Heusler Co2TiGa: theory against experiment

Volume. Calculations give 12.41 Å³/atom with DFT (PBE), 11.9 Å³/atom with DFT (PBEsol), 12.74 Å³/atom with hybrid DFT (HSE06), 11.8 Å³/atom with revPBE+D3, 11.97 Å³/atom with PBE+D3, 12.29 Å³/atom with MS2, 13.06 Å³/atom with LAK, 12.78 Å³/atom with r2SCAN0, 12.71 Å³/atom with PBE0, 12.3 Å³/atom with DFT (r2SCAN), 13.22 Å³/atom with vdW-DF2, 12.34 Å³/atom with MACE-MPA-0 (a learned potential that was trained on PBE), at its own relaxed structure and not DFT's, 11.5 Å³/atom with DFT-LDA and 12.73 Å³/atom with RPBE. Measurements give 12.47 Å³/atom (diffraction) and 12.50 Å³/atom (diffraction).

Lattice constant a. Calculations give 5.753 Å with DFT (PBEsol), 5.858 Å with rVV10, 5.891 Å with r2SCAN0, 5.87 Å with revPBE, 5.816 Å with DFT (r2SCAN), 5.747 Å with AM05, 5.737 Å with revPBE+D3, 5.958 Å with vdW-DF2, 5.688 Å with DFT-LDA, 5.88 Å with PBE0, 5.784 Å with r2SCAN+D3, 5.815 Å with MS2, 5.935 Å with LAK and 5.788 Å with vdW-DF3-opt2. Experiment gives 5.848 Å (L2_1), 5.85 Å and 5.844 Å (diffraction).

Net moment. Calculations give 0.252 μB/atom with r2SCAN-L, 0.25 μB/atom with optB88-vdW, 0 μB/atom with DFT (r2SCAN), 0.168 μB/atom with DFT-LDA, 0.258 μB/atom with GAM, 0.253 μB/atom with BEEF-vdW, 0.253 μB/atom with vdW-DF2, 0.25 μB/atom with DFT (PBE), 0.25 μB/atom with vdW-DF3-opt2, 0.253 μB/atom with BLYP, 0.25 μB/atom with optB86b-vdW, 0.247 μB/atom with DFT (PBEsol), 0.25 μB/atom with PBE+D3 and 0.25 μB/atom with revPBE+D3. Experiment gives 0.1875 μB (saturation moment per atom).